Simulation summary

AuSbTe (C2/c), temperature: 300, bands: hse06, carriers: holes, doping: 19; perturbation theory (r2SCAN); electronic permittivity, as AMSET was given it: 36.9
Ti$_3$C$_2$Se (P$\bar{3}$m1); DFT (r2SCAN); density: 5.49 g/cm³; cohesive energy: 6.38 eV/atom; states at Fermi level: 0.356 per eV per atom
Rb$_9$In$_4$As$_7$ (P$\bar{1}$); r2SCAN+rVV10; density: 4.21 g/cm³; energy above competing phases: 23 meV/atom; cohesive energy: 2.54 eV/atom
MgHg$_2$ (I4/mmm); DFT (r2SCAN); formation energy: -0.13 eV per atom; vs expt.: formation enthalpy = -60.5 kJ/mol (298 K, Knudsen effusion mass spectrometry)
VBO$_4$ (P2/c); DFT (r2SCAN); lowest optical vibration: 56 cm⁻¹; width of negative permittivity between 770 and 1250 cm⁻¹: 195 cm⁻¹
Li2AlC (R3m), no spin; DFT (r2SCAN); density: 1.37 g/cm³; cohesive energy: 3.58 eV/atom; states at Fermi level: 0.368 per eV per atom
Li$_3$CdZn$_2$In$_3$As$_3$P$_3$ (Pmm2); DFT (r2SCAN); shear modulus: 38 GPa; Young's modulus: 94 GPa
InAl$_2$BiSb$_2$ (I$\bar{4}$m2), (001) facet; r2SCAN+rVV10; surface energy: 0.77 J/m²
In4GaN5 (Pna21); r2SCAN+rVV10; volume: 14.5 Å³ per atom
Cd4ZnGe2Te7 (P3m1); DFT (r2SCAN); calculated band gap: 1.22 eV
Y2MnTe7 (Cmcm); r2SCAN+rVV10; magnetic moment: 0.00 μB per atom
AlHSe (P4$_2$/mmc); DFT (r2SCAN); volume: 15.2 Å³ per atom
La2PtP2 (Pnma); DFT (r2SCAN); magnetic moment: 0.00 μB per atom
HfW$_2$Re (Fm$\bar{3}$m); DFT (r2SCAN); calculated band gap: 0.00 eV
La$_4$Be$_5$B$_{11}$O$_{27}$F (P1); r2SCAN+rVV10; bulk modulus: 176 GPa
Rb2Hf3O6(O2) (C2/m); hybrid DFT (HSE06); volume: 17.6 Å³ per atom
chalcopyrite InAlAs2 (I-42d); hybrid DFT (HSE06); calculated band gap: 1.57 eV
CuSF (P$\bar{1}$); DFT (r2SCAN); volume: 14.1 Å³ per atom
Ca$_3$Cu$_2$Zn$_2$P$_4$ (P$\bar{3}$m1); DFT (r2SCAN); volume: 18.6 Å³ per atom; vs expt.: volume = 18.71 Å³/atom (diffraction)
HgTe$_5$ (P3$_2$21), temperature: 300, bands: hse06, carriers: electrons, doping: 19; perturbation theory (r2SCAN); electronic permittivity, as AMSET was given it: 23.2
Pb2Cd3O7 (Cmc21); hybrid DFT (HSE06); calculated band gap: 0.74 eV
Ca3Al2TiSn2O12 (I41/acd); DFT (r2SCAN); magnetic moment: 0.00 μB per atom
SiB$_2$S$_3$ (Im$\bar{3}$); a learned potential, quasi-harmonic to first order, on a structure that the potential relaxed and DFT didn't; thermal expansion along c at 300 K by a learned potential: 1.1 10⁻⁶/K
Ga$_{19}$P$_7$Se$_{13}$ (Cm); r2SCAN+rVV10; shear modulus: 26 GPa; Young's modulus: 65 GPa